DFT results

HfSiC<sub>2</sub> [P-4m2, no. 115] | PW91 (remark: without LO-TO splitting) | top zone-centre optical mode: 735 cm^-1
Ta<sub>2</sub>RhAl<sub>5</sub> [P4/mmm, no. 123] | PBEsol (remark: without LO-TO splitting) | top zone-centre optical mode: 344 cm^-1
HfVWC<sub>2</sub> [R3m, no. 160] | PET-OMat-S (machine-learned potential) (remark: without LO-TO splitting) | top zone-centre optical mode: 655 cm^-1
CdS [P63/mmc] | PBEsol (remark: without LO-TO splitting) | top zone-centre optical mode: 265 cm^-1; vs experiment: CdS (F-43m): highest zone-centre phonon 246 cm⁻¹ (film, 4.1 nm, 100 K, in situ resonant Raman)
BAl<sub>2</sub>P<sub>2</sub>As [I-4m2, no. 119] | PBEsol (remark: without LO-TO splitting) | top zone-centre optical mode: 629 cm^-1
O3-NaScO<sub>2</sub>, at a pressure of 4 GPa | PBEsol (remark: doubtful; without LO-TO splitting) | top zone-centre optical mode: 546 cm^-1
RhAgCu2 [P4/mmm], on the lattice of NiAgCu2 | MACE-MPA-0 (machine-learned potential) (remark: without LO-TO splitting) | top zone-centre optical mode: 253 cm^-1
wurtzite boron phosphide [P6<sub>3</sub>mc, no. 186], +2% equibiaxial strain in (0001), other strain components zero | PBEsol (remark: without LO-TO splitting) | top zone-centre optical mode: 781 cm^-1; vs experiment: unstrained BP (zinc blende, F-43m): highest zone-centre phonon 794 cm⁻¹ (300 K, Raman scattering)
B2 osmium monosilicide | PBEsol (remark: without LO-TO splitting) | top zone-centre optical mode: 243 cm^-1
AlB2-type hafnium diboride [P6/mmm, no. 191] | PET-OMAD-S (machine-learned potential) (remark: without LO-TO splitting) | top zone-centre optical mode: 764 cm^-1
rock-salt TaC [Fm-3m] | LDA (remark: without LO-TO splitting) | top zone-centre optical mode: 568 cm^-1
MgGeO<sub>2</sub> [R-3m, no. 166] | PBEsol (remark: without LO-TO splitting) | top zone-centre optical mode: 487 cm^-1
Ru<sub>2</sub>GeTa [P4/mmm, no. 123] | PBEsol (remark: without LO-TO splitting) | top zone-centre optical mode: 212 cm^-1
NbMoRhAl [P4mm, no. 99] | PBEsol (remark: without LO-TO splitting) | top zone-centre optical mode: 332 cm^-1
NiAs-type scandium monotelluride, -1.2% [0001] uniaxial strain | PBEsol (remark: without LO-TO splitting) | top zone-centre optical mode: 229 cm^-1
Pb<sub>2</sub>SnS<sub>2</sub>Se [I4/mmm, no. 139], +0.75% equibiaxial strain in (001) | PBEsol (remark: without LO-TO splitting) | top zone-centre optical mode: 172 cm^-1